Compound & Space group & Case & Method & Remark & Result & measured \\
\hline
K4Cu2AsSb & Amm2 & -3% uniaxial strain along [100] & HSE06 & - & calculated direct band gap 2.007 eV; hole effective mass mh* harmonically averaged over directions 1.466 m₀ & - \\
ScFeMo4 & C2/m & - & r2SCAN & - & magnetic moment per atom 0.3 μB per atom & - \\
C22H18B2 & P21/c & at 8 GPa & rVV10 & - & me* 1.28 m₀ & - \\
NiCo2Al3 & I4/mmm & - & r2SCAN & - & calculated VBM–CBM gap 0.0 eV & - \\
TiTa2VC3 & R3m & - & r2SCAN & - & N(E) within ~0.2 eV of EF 0.629 states/eV per atom & - \\
Y2ScInN & P4/mmm & - & PET-OMat-S (machine-learned potential) & - & cell volume per atom 21 A^3/atom & - \\
HfTiFe4 & P-3m1 & - & optB88-vdW & doubtful & magnetic moment per atom 1.0 μB per atom & - \\
cubic perovskite SnTiO3 & - & started as Pmmm & AM05 & - & energy per atom referenced to the P4mm structure 58.97 meV atom⁻¹ & - \\
Pb4SnS3Se2 & I4/mmm & +3.6% biaxial strain in the (110) plane, other dimensions held & r2SCAN & - & average nearest-neighbor distance 2.951 Å; minimum first-shell distance around Sn 3.012 Å; largest Sn–ligand distance in the first coordination shell 3.127 Å & - \\
Zr4Pd5In & P4/mmm & +1% uniaxial strain along [110] & vdW-DF2 & - & N(E) within ~0.2 eV of EF 1.031 states/eV per atom & - \\
Nb7Ni & R-3m & +0.5% uniaxial strain along [11-20] & HSE06 & - & N(E) within ~0.4 eV of EF 0.735 states/eV per atom; strain energy 0.177 meV atom⁻¹; σ_uniaxial (tensile > 0) 0.763 GPa & - \\
C10H6O6 & C2/c & at 3 GPa & PET-OMAD-S+D3(BJ) (machine-learned potential) & - & cell volume per atom 8 A^3/atom & C10H6O6 (C2/c) at ambient pressure: volume 10.47 Å³/atom (296 K, diffraction) \\
SrAuP & P63/mmc & - & WC & - & B0 72 GPa & - \\
Hf4Zr2FeAs2 & Amm2 & -3% uniaxial strain along [010] & PBEsol & - & cell volume per atom 18 A^3/atom & - \\
Pd8Ni3Pt & P1 & -1.6% uniaxial strain along [100] & r2SCAN & - & cell volume per atom 14 A^3/atom & - \\
BaCdIrZn6 & P3m1 & - & HISS & - & calculated VBM–CBM gap 0.0 eV & - \\
LuAsO4 & I41/a & on the lattice of LuVO4 & SG4 & - & calculated direct band gap 3.676 eV & - \\
Cu3Bi & R-3m & - & OFR2 & doubtful: it includes the strain energy of another functional's geometry & energy per atom referenced to the P63/mmc structure -17.85 meV atom⁻¹ & - \\
Ba2SrIn2As4 & C2/m & +2.4% biaxial strain in the (001) plane & r2SCAN & - & cell volume per atom 31 A^3/atom & - \\
Hf2MoPt & P4/mmm & - & r2SCAN & - & E_form -0.7 eV/atom & - \\
Si3Ge6C & R3m & - & PBEsol & - & N(E) within ~0.2 eV of EF 0.080 states/eV per atom & - \\
Ta2NbAl5 & I4/mmm & - & PET-OMAD-S (machine-learned potential) & - & E_form -0.3 eV/atom & - \\
Tm4Fe4Ge7 & Fmm2 & - & PBE & - & cell volume per atom 17 A^3/atom & - \\
AcCd2BiO6 & R3 & - & MGGAC & - & hole effective mass mh* harmonically averaged over directions 2.700 m₀ & - \\
Fe3Pt2 & P63/mmc & - & PBEsol & - & min. optical phonon freq. at Γ (imag. as negative) 29.46 cm⁻¹ & - \\
Ti3Ru4 & I4/mmm & - & PBEsol & - & cell volume per atom 14 A^3/atom & - \\
Zr5GaCd2 & I4/mcm & - & r2SCAN & - & E_form -0.2 eV/atom & - \\
Au2Cu3NiIn2 & Amm2 & - & HSE06 & - & cell volume per atom 16 A^3/atom & - \\
Ir2B3 & P63/mmc & - & r2SCAN & - & ρ_calc 13.63 g/cm^3; average nearest-neighbor distance 2.124 Å; unit-cell parameter a 3.111 Å; lattice constant c 12.12 Å; ⟨dNN⟩ (Ir site, 7-fold coordination) 2.198 Å & - \\
Sc4SiGe3 & P-1 & P-1 order with 25% unlike pairs & r2SCAN & - & E_form -0.9 eV/atom & - \\
La2CdZnSb2O2 & P-4m2 & - & BEEF-vdW & - & min. optical phonon freq. at Γ (imag. as negative) 43.14 cm⁻¹ & - \\
Mg2Pb5S5Se2 & Cm & - & PET-OMat-S (machine-learned potential) & - & B0 46 GPa & - \\